First-principles data

| Compound | Symmetry | System | Functional | Remark | Mean atomic volume [Å³/atom] | expt. |
|---|---|---|---|---|---|---|
| YZrBi | I4/mmm | - | WC | - | 25.8 | - |
| NaLiZnSeS | Cm | - | r2SCAN | - | 19.5 | - |
| Re₄TiSc | #216 | - | MS1 | - | 16.4 | - |
| Sr₃BaO₄ | #221 | - | r2SCAN | - | 18.3 | - |
| Ta₆TiHfSi₄ | #38 | - | r2SCAN | - | 16.2 | - |
| TiLi₂K₂Te₄ | #21 | - | r2SCAN | - | 33.4 | - |
| Al₃GaSb₃As | #25 | - | optB88-vdW | - | 28.6 | - |
| ScCu3 | Fm-3m | - | SevenNet-0 (machine-learned potential) | - | 14.2 | - |
| CH5NO2 | Pc | at 2 GPa | PET-MAD-S 1.6+D3(BJ) (machine-learned potential) | - | 7.7 | - |
| β-BeO | - | +2.4% biaxial strain in the (001) plane | PBEsol | - | 7.4 | unstrained BeO (P42/mnm): volume 6.97 Å³/atom (diffraction) |
| SbBP₂ | #156 | - | optB88-vdW | - | 19.2 | - |
| Zn₂Ni₄ScYSr₂ | #21 | - | PET-OMat-S (machine-learned potential) | - | 20.1 | - |
| AuLa₅ | #123 | - | r2SCAN+rVV10+SOC | - | 32.3 | - |
| HgTa₅ | #123 | - | rev-vdW-DF2 | - | 18.6 | - |
| ScNb2Zn | P4/mmm | - | HSE06 | - | 18.1 | - |
| AgNiBa₂As₂ | #187 | - | PET-OMat-S (machine-learned potential) | - | 26.7 | - |
| TiTaN | P4/nmm | - | HSE06 | - | 12.6 | - |
| Sr2TeBr2 | C2/m | - | MACE-MPA-0+D3(BJ) (machine-learned potential) | - | 36.4 | - |
| KRbTe | #129 | - | r2SCAN | - | 44.6 | - |
| ZnAl₂Fe₉ | #164 | - | r2SCAN | - | 12.1 | - |
| BiCs₂OF₅ | #107 | - | MACE-MPA-0 (machine-learned potential) | doubtful: it relaxed to a cell whose proportions differ from the given one's by over 8% | 23.6 | - |
| SiSn | #187 | +2% biaxial strain in the (0001) plane | r2SCAN | - | 28.1 | - |
| Cs₂SiS₃ | #12 | -0.75% uniaxial strain along [010] | SCAN+rVV10 | - | 32.4 | - |
| PoO₂ | #225 | - | LDA+SOC | - | 13.3 | volume 15.33 Å³/atom (diffraction) |
| Mo₃S₂SeTe₃ | #8 | - | PET-OMAD-S+D3(BJ) (machine-learned potential) | - | 19.8 | - |
| Ru2Ni3 | C2/m | - | r2SCAN | doubtful | 12.0 | - |
| half-Heusler ZnLiAs | - | at 1.5 GPa | PBEsol+D3(BJ) | - | 16.0 | - |
| In4NPAs2 | R3m | - | HISS | - | 23.8 | - |
| Ge₂Sn₇C | #160 | - | HSE06 | - | 28.6 | - |
| CuBaPF | #129 | - | optPBE-vdW | - | 19.8 | - |
| Zn₆CuV | #123 | - | HISS | - | 13.8 | - |
| PbLaSOCl | #6 | - | PBEsol | - | 25.2 | - |